Simulation summary

r2SCAN gives interstitial Co in In3AlN4 (Cm) (remark: may include the filling of a band, with the framework broken) a single-atom cobalt binding energy in the host of -3.35 eV. r2SCAN+rVV10 predicts that Zr4BN2 (Cmcm) has an elongation of the crystal's equilibrium form of 1.03, an ECS flatness of 1.02, a proportion of the equilibrium particle surface occupied by the dominant facet type of 32 %, a ⟨γ⟩_Wulff of 2.319 J/m², a 5 nm particle formation energy of -1.130 eV per atom and a Wulff shape sphericity Ψ of 0.94. r2SCAN+rVV10 predicts that the (001) facet of AgRhS2 (P2_1/m) (atoms: as cut) has a semilocal ionization energy of 4.13 eV and an electron affinity at the semilocal level of 3.24 eV. r2SCAN+rVV10 gives the (100) surface of Ce3TlO (Pm-3m) a surface energy γ of 1.1 J/m². r2SCAN+rVV10 predicts that K6MgO4 (P6_3mc) has a crystal density of 2.69 g cm⁻³, a signed distance to the hull of all other phases (positive above) of -19 meV/atom and an atomization energy per atom of 3.27 eV per atom. r2SCAN predicts that NaRh2O4 (Pnma) (remark: the magnetic order is undecided) has a highest magnetic moment on any atom of 0.27 μ_B, a saturation magnetization of 0.16 T, an abs(P(EF)) of 46 % and an E(lowest non-FM order) − E(FM) of 2 meV per magnetic atom. r2SCAN+rVV10 predicts that HfTiInN (P-3m1) has a volume per atom of 15 Å³/atom. GW (G0W0 from r2SCAN) predicts that SrCeN2 (R-3m) (start: r²SCAN) has a theoretical energy gap of 1.6 eV. r2SCAN+D4 gives the (10-1) facet of Pr3P2 (C2/m) a surface energy γ of 0.8 J/m². r2SCAN gives Ba4O3 (R-3m) a total magnetic moment per atom of 0.0 μB/atom. r2SCAN gives Ti3SnO8 (Immm) a hole effective mass in the heaviest direction of 2.64 m_0, a vertical energy spacing from the valence band edge to the next band below of 0.56 eV, a closest approach in energy of the top valence band to the next lower band around the VBM of 0.51 eV and an abs(Ev↑ − Ev↓) of 0.00 eV. r2SCAN predicts that YP3O9 (Cc) has a total magnetic moment per atom of 0.0 μB/atom. r2SCAN+rVV10 gives cubic ThTaN3 a volume per atom of 13 Å³/atom. PBEsol predicts that the (11-20) facet of NiAs-type IrSb has a surface energy γ of 1.3 J/m². r2SCAN gives Fe2Ni3 (Cmmm) a crystal density of 8.66 g cm⁻³, a signed distance to the hull of all other phases (positive above) of 2 meV/atom, an atomization energy per atom of 4.77 eV per atom and a DOS(EF) of 0.54 per eV per atom. r2SCAN predicts that the (12-32) surface of Zr2Nb3Re (R-3m) has a surface energy γ of 2.5 J/m². r2SCAN gives LiBiGe3Te5 (R3m) an elastic shear modulus of 12 GPa and a modulus of elasticity of 32 GPa. r2SCAN+rVV10 predicts that a neutral Te vacancy in Al2SiTe (I-42d) has a total magnetic moment change ΔM upon vacancy formation of 0.00 μ_B. HSE06 gives ordered Ge0.5Si0.5O2 (P3_121) a theoretical direct band gap of 6.61 eV and a theoretical band gap with SOC of 6.51 eV. r2SCAN+U gives Bi2Mn13Ga4Si2O28 (C2/m) an elastic shear modulus of 50 GPa and a modulus of elasticity of 134 GPa. HSE06 predicts that Ca5Sb2Te2 (R-3m) has a total magnetic moment per atom of 0.0 μB/atom. In the lab, YIr2 (Fd-3m) shows a formation enthalpy of -178.2 kJ/mol (powder, direct synthesis calorimetry at 1473 K). r2SCAN+rVV10 predicts that cubic Laves phase YIr2 has a formation energy of -0.9 eV per atom. r2SCAN+rVV10 gives KSn2Se4 (Cm) a total magnetic moment per atom of 0.0 μB/atom. r2SCAN gives Ba24Sr11TiO36 (P1) a crystal density of 5.70 g cm⁻³, a signed distance to the hull of all other phases (positive above) of 51 meV/atom, an atomization energy per atom of 5.23 eV per atom and a DOS(EF) of 0.09 per eV per atom. a hydrogen-like model (on r2SCAN+rVV10's band mass) predicts that the Al interstitial in ordered Hg0.4Cd0.4Zn0.2Se (I-4m2) (remark: a hydrogen-like estimate) has a donor depth below Ec of 0.00 eV and a min(ET − EV, EC − ET) for the deepest defect level of 0.04 eV. r2SCAN gives ZrSnS3 (Pnma) an elastic shear modulus of 16 GPa and a modulus of elasticity of 40 GPa. r2SCAN gives the (001) surface of CaAu6 (C2/c) a work function φ of 4.9 eV. HSE06 gives La8HoSc7O24 (P-1) (no spin) a volume per atom of 13 Å³/atom. the study of adsorption in BEEF-vdW (on RPBE's structures) predicts that the (131) facet of ZrIr (Cmcm) has a standard deviation of the oxygen adsorption energy over the BEEF-vdW ensemble of 0.28 eV. r2SCAN predicts that Ca2CuGa3 (Cm) has an elastic shear modulus of 38 GPa and a modulus of elasticity of 95 GPa. r2SCAN, against HSE06's band edges predicts that the H interstitial in red lead (Pb3O4) has a donor depth below Ec of 0.48 eV, a min(ET − EV, EC − ET) for the deepest defect level of 0.48 eV, an acceptor ionization energy of 1.61 eV and a defect formation energy of interstitial hydrogen in the +1 charge state for EF at the top of the valence band of -1.15 eV. r2SCAN+rVV10 gives Zn2AlO2N (Pca2_1) a volume per atom of 11 Å³/atom.